Calculated properties

Within r2SCAN0, Al2GaNP2 (P3m1) (at 3 GPa) is found to have a calculated smallest direct gap of 1.173 eV.

Within PBE0@PBE, Ga3AlPAs3 (Cm) (+1.6% biaxial strain in the (010) plane) is found to have a calculated smallest direct gap of 2.153 eV.

MgZrN2 (R-3m) was studied in GGA-PBEsol, where its calculated smallest direct gap equals 2.011 eV.

Within GGA-PBEsol, MgTe (P63mc) (+3% uniaxial strain along [11-20]) is found to have a calculated smallest direct gap of 2.260 eV. Experiment gives unstrained MgTe (F-43m) a band gap of 3.6 eV.

Within PBE0@PBE, Li2HfMoO6 (C2) (-2.4% biaxial strain in the (010) plane, other dimensions held) is found to have a calculated smallest direct gap of 5.171 eV.

rock-salt cesium fluoride (Fm-3m) (+2% biaxial strain in the (001) plane) was studied in GW (G0W0@PBE), where its calculated smallest direct gap equals 8.454 eV.

Within RPBE, NaSeH (Pbcm) is found to have a calculated smallest direct gap of 2.340 eV.

Li2H2OS (Pm) was studied in GW (G0W0@PBE), where its calculated smallest direct gap equals 5.759 eV.

Within AM05, CdMg2ZnO4 (Amm2) (+2.4% biaxial strain in the (001) plane, other dimensions held) is found to have a calculated smallest direct gap of 1.556 eV.

B2PN (P-4m2) (-2.4% biaxial strain in the (001) plane, other dimensions held) was studied in HSE, where its calculated smallest direct gap equals 1.341 eV.

Hf2ZrS6 (P-3m1) (+0.75% uniaxial strain along [1-100]) was studied in HSE06@PBE, where its calculated smallest direct gap equals 2.554 eV.

Cd3Bi2S2Cl8 (C2/m) was studied in HSE06@PBE, where its calculated smallest direct gap equals 3.760 eV.

BaCdBiF (P4/nmm) (+2% uniaxial strain along [001], other dimensions held) was studied in PBE0@PBE, where its calculated smallest direct gap equals 1.473 eV.

3C-silicon carbide was studied in HSE, where its calculated smallest direct gap equals 5.759 eV. In experiments on it, the smallest direct gap is 6.0 eV (cubic, 300 K).

La2HfN2Se2 (P-6m2) was studied in r2SCAN+rVV10, where its calculated smallest direct gap equals 0.247 eV.

GeTi3O8 (Pmmm) was studied in PBE+U, where its calculated smallest direct gap equals 1.599 eV.

Rb2Cs2Se3S3 (Cm) was studied in GGA-PBE, where its calculated smallest direct gap equals 1.073 eV.

HfZrO4 (HZO) (Pc) was studied in GW (G0W0@PBE), where its calculated smallest direct gap equals 5.797 eV.

Within r²SCAN, hexagonal YH3O3 is found to have a calculated smallest direct gap of 4.310 eV.

Mo2SeTe3 (P3m1) was studied in HSE06@PBE, where its calculated smallest direct gap equals 1.369 eV.

3R-molybdenum disulfide (-2% biaxial strain in the (0001) plane) was studied in GGA-PBE, where its calculated smallest direct gap equals 2.036 eV.

Within DFT-LDA, Ga3AlN4 (P-43m) (-0.5% uniaxial strain along [111]) is found to have a calculated smallest direct gap of 2.490 eV. In experiments on Ga3AlN4 (alloy, P63mc), the band gap is 3.95 eV (film, 106 nm, 300 K, spectroscopic ellipsometry).

Within HSE06@PBE, SbBN2 (P-3m1) (+4.5% uniaxial strain along [0001]) is found to have a calculated smallest direct gap of 2.695 eV.

Within GGA-PBE, a 2D sheet of Ge2Bi3SbTe8 (-1.5% biaxial strain in its plane) is found to have a calculated smallest direct gap of 1.077 eV.

Within HSE06@PBE, SnPSe3 (C2/m) is found to have a calculated smallest direct gap of 1.098 eV. When SnPSe3 (Pc) is measured, the band gap is 2.0 eV (77 K).

Al2PAs (R3m) (+3.6% biaxial strain in the (0001) plane) was studied in GLLB-SC, where its calculated smallest direct gap equals 2.804 eV.

Within GGA-PBEsol, Al3As2Sb (Imm2) (+2.4% uniaxial strain along [100], other dimensions held) is found to have a calculated smallest direct gap of 1.077 eV.

anatase hafnium oxide was studied in PBE+SOC, where its calculated smallest direct gap equals 4.543 eV. Experiment gives HfO2 (phase not stated) a smallest direct gap of 5.9 eV.

Hf3ZrO8 (Amm2) (+1.5% biaxial strain in the (010) plane) was studied in rev-vdW-DF2, where its calculated smallest direct gap equals 4.541 eV.

Within GGA-PBE, a 2D sheet of Sb4S3Te3 (+0.5% biaxial strain in its plane) is found to have a calculated smallest direct gap of 1.061 eV.

Li7NbO6 (R3) was studied in PBE0@PBE, where its calculated smallest direct gap equals 6.830 eV.

A 2D sheet of HfZr3Se6S2 was studied in HSE06@PBE, where its calculated smallest direct gap equals 1.258 eV.